Simulation summary

Crystal; Symmetry; Case; Functional; Remark; Result; experiment
CaY2In9; P4/mmm; Sn substituting for In (site 1 of 4), 1 in 18; DFT-r2SCAN; -; substitution energy E_sub 0.12 eV; -
TiMoSi; Pnma; neutral point defect N_i, 24-atom supercell; DFT-r2SCAN; -; maximum change in position of a host atom 0.511 angstrom; -
RbAgH2Br4; I222; point defect S_Br, on 1 of 16 sublattice sites; r2SCAN+D4; doubtful: the result may have an error that comes from the set-up or the analysis; maximum site-projected spin moment 0.168 Bohr magnetons; -
La3InGe; Fmmm; Si substituting for In, 1 in 6; DFT-HSE06; -; average DOS within approximately ±0.4 eV of the Fermi level 0.647 states/eV per atom; -
Li2ZrCoCu2Al3; Amm2; -; DFT (LDA); doubtful: it includes the strain energy of another functional's geometry; heat of formation -0.26 eV atom⁻¹; -
Sc3ZnGa2; P4/mmm; neutral point defect Ga_Zn, 24-atom supercell; DFT-PBEsol; -; average DOS within approximately ±0.4 eV of the Fermi level 0.552 states/eV per atom; -
SnSi5CGe5; Pmm2; neutral point defect v_Si (site 2 of 5), 48-atom supercell, referenced to the pure elements; DFT-r2SCAN; -; formation enthalpy 2.65 eV; -
Be4Si3GeP2Sb2As4; P1; -; DFT-r2SCAN; doubtful: the gap is so narrow that the bands may be inverted; hole eff. mass (directional harmonic avg.) 0.233 m₀; -
tellurium; Pm-3m; (111) surface, t_film = 10.9 Å; HSE12s+SOC; doubtful: it includes the strain energy of another functional's geometry; surface energy per unit area 0.25 J m-2; -
Mo2Ru5; R-3m; -; DFT-r2SCAN; -; "lattice parameter along the a axis 2.713 angstrom; unit cell dimension c 46.66 angstrom"; -
Ta2W5Mo; Pbam; neutral W vacancy (site 1 of 3), 32-atom cell; TM; -; average DOS within approximately ±0.4 eV of the Fermi level 0.545 states/eV per atom; -
VMo2; Cmcm; (010) surface, 19.5 Å film; r2SCAN+D3(BJ); -; electron work function 4.60 eV; -
MgAl2GeO6; C2/c; (001) surface, t_film = 10.0 Å; MACE-MPA-0 (machine-learned potential); -; surface energy per unit area 0.95 J m-2; -
Na2CdSiSe4; I-4; (100) surface, 6.7 Å film; DFT-PBEsol; -; "avg. NN distance rNN 2.454 angstrom; extent of the slab's atomic coordinates along the surface normal 5.923 angstrom; shortest interatomic distance 2.218 angstrom"; -
ZnAl2SiAs4; I-42m; -; DFT-PBEsol; -; conduction-band effective mass 0.37 m₀; -
Ag3Al; P-6m2; (11-20) surface, t_film = 7.2 Å; AM05; -; calculated band gap 0.00 eV; -
Ca4Cd3CuO8; I4/mmm; -; DFT-PBEsol; -; average DOS within approximately ±0.4 eV of the Fermi level 0.174 states/eV per atom; -
Pd2Te3; P-3m1; neutral point defect v_Pd (7-fold site), 30-atom supercell; TM; -; average DOS within approximately ±0.4 eV of the Fermi level 0.535 states/eV per atom; -
titanium monosulfide; P6_3/mmc; point defect In_Ti, on 1 of 18 sublattice sites; r2SCAN+SOC; -; average DOS within approximately ±0.4 eV of the Fermi level 0.590 states/eV per atom; -
magnesium molybdate; C2/c; -; PET-MAD-S 1.6+D3(BJ) (machine-learned potential); -; "shear modulus (VRH average) 43.62 GPa; Hill-averaged Young's modulus 104.3 GPa; Hill-averaged Poisson ratio 0.196"; -
NbVO5; P4/nmm; neutral vanadium interstitial, 28-atom supercell; PBEsol+U; -; "calculated largest energy gap near the Fermi level 1.263 eV; calculated energy separation between the highest filled and lowest empty states 0.000 eV"; -
Pd6HfGe4; P-6m2; -; AM05; doubtful: it includes the strain energy of another functional's geometry; heat of formation -0.58 eV atom⁻¹; -
PtPd4Cu4; I4/mmm; (001) surface, t_film = 5.6 Å; DFT-HSE06; doubtful: it includes the strain energy of another functional's geometry; surface energy per unit area 1.50 J m-2; -
Ti3IrCo2; P4/mmm; point defect Mn_Co, on 1 of 8 sublattice sites; DFT-PBEsol; -; substitution energy E_sub -0.19 eV; -
Ca2MnI6; -; point defect Te_I in a sheet, on 1 of 24 sublattice sites; vdW-DF-C09; doubtful; EA 5.36 eV; -
orthorhombic silicon disulfide; Ibam; -; rVV10; -; "lattice parameter along the a axis 5.486 angstrom; lattice parameter b 9.525 angstrom; unit cell dimension c 5.593 angstrom"; a = 5.564 Å (structure determination, on the paper's own axes)
Nb4Pd3PtGe4; Pm; -; DFT-PBEsol; -; mean atomic volume 15.6 A^3/atom; -
CoPtNi2; P4/mmm; -; EAM (force field); -; "shear modulus (VRH average) 63.51 GPa; Hill-averaged Young's modulus 172.6 GPa; elastic stiffness coefficient c11 251.5 GPa; elastic stiffness coefficient c12 183.4 GPa; elastic stiffness coefficient c13 180.3 GPa; elastic stiffness coefficient c33 244.2 GPa"; -
KAlS2; C2/c; -; SevenNet-l3i5 (machine-learned potential); -; "shear modulus (VRH average) 8.64 GPa; Hill-averaged Young's modulus 21.96 GPa; Hill-averaged Poisson ratio 0.271; isotropic aggregate VP 3.776 km/s; vt (polycrystal) 2.116 km/s; Debye temperature ΘD from the average sound velocity 230.9 K"; -
MoFe4; I4/m; (110) surface, t_film = 4.5 Å; PBEsol+DMFT; -; "largest screened d-shell local moment in the paramagnetic phase 2.312 Bohr magnetons; largest equal-time local magnetic moment of any d shell 2.629 Bohr magnetons"; -
NiTi2O5; Cmcm; (001) surface, t_film = 4.9 Å; r2SCAN+rVV10; -; net spin moment 0.25 μB/atom; -
Al6Te5Se; -; two-dimensional (2D) nanosheet; PET-MAD-S 1.6 (machine-learned potential); -; enthalpy of mixing from the two-dimensional end members AlTe and AlSe of the same structure type 5.888 meV/atom; -